DFT results

LaScGe2O7 [C2], at 600 K by r²SCAN → lattice thermal conductivity (k$_{L}$) 2.0 W/(m K), lattice thermal conductivity without isotope scattering 2.1 W/(m K), polycrystalline lattice thermal conductivity (100 nm grain size) 1.8 W/(m K), thermal diffusivity α (lattice only) 0.74 mm²/s, volumetric specific heat at constant volume 2.76 MJ/(m³ K), heat-capacity-weighted anharmonic linewidth-to-frequency ratio in percent 5.0
AgInGeSe$_{4}$ [I$\bar{4}$], 300 K by r²SCAN+rVV10 → lattice thermal conductivity (k$_{L}$) 1.6 W/(m K), lattice thermal conductivity without isotope scattering 1.6 W/(m K), polycrystalline lattice thermal conductivity (100 nm grain size) 1.0 W/(m K), thermal diffusivity α (lattice only) 1.1 mm²/s, volumetric specific heat at constant volume 1.44 MJ/(m³ K), heat-capacity-weighted anharmonic linewidth-to-frequency ratio in percent 2.3
Sr6ScGa(BO3)6 [R-3], at 600 K by r²SCAN → lattice thermal conductivity (k$_{L}$) 1.6 W/(m K), lattice thermal conductivity without isotope scattering 1.6 W/(m K), polycrystalline lattice thermal conductivity (100 nm grain size) 1.4 W/(m K), thermal diffusivity α (lattice only) 0.53 mm²/s, volumetric specific heat at constant volume 3.01 MJ/(m³ K), heat-capacity-weighted anharmonic linewidth-to-frequency ratio in percent 4.7
GaO [Imm2], at 300 K by r²SCAN → lattice thermal conductivity (k$_{L}$) 33 W/(m K), lattice thermal conductivity without isotope scattering 34 W/(m K), polycrystalline lattice thermal conductivity (100 nm grain size) 17 W/(m K), thermal diffusivity α (lattice only) 16 mm²/s, volumetric specific heat at constant volume 2.11 MJ/(m³ K), heat-capacity-weighted anharmonic linewidth-to-frequency ratio in percent 0.77
GaS$_{2}$ [P$\bar{1}$], 600 K by r²SCAN+rVV10 → κ$_{L}$ along a 4.8 W/(m K), κ$_{L}$,b 0.75 W/(m K), LTC along the c-axis 3.4 W/(m K)
SrCd$_{2}$Sb$_{2}$ [P$\bar{3}$m1], 300 K by r²SCAN+rVV10 → κ$_{L}$ along a 3.0 W/(m K), κ$_{L}$,b 3.0 W/(m K), LTC along the c-axis 2.0 W/(m K) [experimental value: thermal conductivity 2 W/(m K) (polycrystal, 300 K, less the electrons' part)]
γ-In2Se3 [P61], at 300 K by r²SCAN+rVV10 → κ$_{L}$ along a 1.3 W/(m K), κ$_{L}$,b 1.3 W/(m K), LTC along the c-axis 1.2 W/(m K) [experimental value: In2Se3 (α): thermal conductivity 1.05 W/(m K) (300 K); In2Se3 (β, R-3m): thermal conductivity 4 W/(m K) (in the basal plane, 5 nm thick layer, micro-Raman with FEA)]
FeTh$_{2}$Se$_{5}$ [C2/c], 600 K by r²SCAN → lattice thermal conductivity (k$_{L}$) 0.74 W/(m K), lattice thermal conductivity without isotope scattering 0.74 W/(m K), polycrystalline lattice thermal conductivity (100 nm grain size) 0.67 W/(m K), thermal diffusivity α (lattice only) 0.45 mm²/s, volumetric specific heat at constant volume 1.66 MJ/(m³ K), heat-capacity-weighted anharmonic linewidth-to-frequency ratio in percent 6.3
α-boric oxide [P3$_{1}$21], 600 K by r²SCAN → lattice thermal conductivity (k$_{L}$) 5.2 W/(m K), lattice thermal conductivity without isotope scattering 5.3 W/(m K), polycrystalline lattice thermal conductivity (100 nm grain size) 4.8 W/(m K), thermal diffusivity α (lattice only) 1.5 mm²/s, volumetric specific heat at constant volume 3.44 MJ/(m³ K), heat-capacity-weighted anharmonic linewidth-to-frequency ratio in percent 2.6
potassium yttrium polyphosphate [C2/c], 600 K by r²SCAN → κ$_{L}$ along a 1.1 W/(m K), κ$_{L}$,b 1.1 W/(m K), LTC along the c-axis 1.0 W/(m K)
Sr$_{2}$CdZnO$_{2}$S$_{2}$ [P3m1], 300 K by r²SCAN → lattice thermal conductivity (k$_{L}$) 4.2 W/(m K), lattice thermal conductivity without isotope scattering 4.2 W/(m K), polycrystalline lattice thermal conductivity (100 nm grain size) 2.8 W/(m K), thermal diffusivity α (lattice only) 2.3 mm²/s, volumetric specific heat at constant volume 1.82 MJ/(m³ K), heat-capacity-weighted anharmonic linewidth-to-frequency ratio in percent 2.4
fergusonite LaNbO4 [C2/c], at 300 K by r²SCAN → κ$_{L}$ along a 2.7 W/(m K), κ$_{L}$,b 2.3 W/(m K), LTC along the c-axis 3.2 W/(m K)